Compound	Space group	Case	Functional	Remark	Calculated energy band gap [eV]	experiment
Sr-gehlenite (Sr$_2$Al$_2$SiO$_7$)	Cmm2	-	DFT (r2SCAN)	-	4.82	Sr2Al2SiO7 (tetragonal, P-421m): optical gap 5.72 eV (powder, host absorption edge, undoped, diffuse reflectance)
ScRhTe	F-43m	-	hybrid DFT (HSE06)	-	0.99	-
Ba1 In2 Sb4	Pnma	-	G0W0 with spin-orbit coupling	-	0.53	band gap 0.1 eV (approximate)
Al1 C1 Y1	Cmcm	-	optB86b-vdW	-	0.00	-
Ag2 Ga2 S1 Se3	C2	-	hybrid DFT (HSE06)	-	1.67	-
Ca1 In1 Sb1	Cmcm	-	HSE06 with spin-orbit coupling	-	0.00	-
Sr12Zn2Co6O25	C2/m	-	r²SCAN+U	-	0.62	-
Al1 Bi2 In1	I-42d	-	r²SCAN+rVV10	-	0.00	-
beta-ZrNBr	-	-	hybrid DFT (HSE06)	-	2.36	-
Al2 Mg1 N4 Sn1	I-42m	-	DD-r²SCANH with spin-orbit coupling	-	4.06	-
F3 In1	R-3c	-	hybrid DFT (HSE06)	-	6.46	band gap 8.2 eV
Cd2 P3 Sb1 Si2	C2	-	DFT (r2SCAN)	-	1.12	-
Bi3 In1 Se6	Pm	-	hybrid DFT (HSE06)	-	1.11	Bi1.5In0.5Se3 (alloy, R-3m): band gap 0.6 eV (film, optical)
tetragonal AgGaS$_2$	-	-	hybrid DFT (HSE06)	-	2.29	band gap 2.62 eV (298 K)
Na5GaF8	Cmmm	-	DFT (r2SCAN)	-	6.65	-
Cu5 Li2 O14 Si4	P-1	-	hybrid DFT (HSE06)	-	4.09	-
Na2 P1 Rb1	Fm-3m	-	r²SCAN+rVV10	-	1.58	-
Ho2 O2 Se1	I4/mmm	-	hybrid DFT (HSE06)	4f levels left out	2.94	-
Cs1 Sb1 Sn1 Te3	P2$_1$/m	-	QSGW	-	1.48	-
Hf2AlSi2	Pbam	-	DFT (r2SCAN)	-	0.00	-
CdBe2Se3	Cc	-	hybrid DFT (HSE06)	-	3.32	-
rutile NbO$_2$	-	-	DFT (r2SCAN)	-	0.00	NbO2 (I41/a): band gap 0.88 eV
Mg4 S5 Zn1	R3m	-	hybrid DFT (HSE06)	-	3.85	-
FeSi2	Cmce	start: r²SCAN	GW (G0W0 from r²SCAN)	-	1.02	band gap 0.85 eV (β, direct, approximate)
GaAlSb2	I-42d	-	hybrid DFT (HSE06)	-	1.42	-
Ca1 O5 V3	P2$_1$/m	-	r²SCAN+U	-	0.41	-
ilmenite-type ZnGeO$_3$	R-3	-	hybrid DFT (HSE06)	-	4.42	-
Cs1 O2	C2/m	-	DFT (r2SCAN)	-	0.33	-
Al1 Cd1 S1 Sb1	R3m	-	DD-r²SCANH with spin-orbit coupling	-	1.09	-
cubic perovskite YAlO3	Pm-3m	-	hybrid DFT (HSE06)	-	4.40	-
Te1 Zn1	-	-	r²SCANh	-	2.34	band gap 2.26 eV (298 K)
O4 Ti2 V1	Cc	-	hybrid DFT (HSE06)	-	1.46	-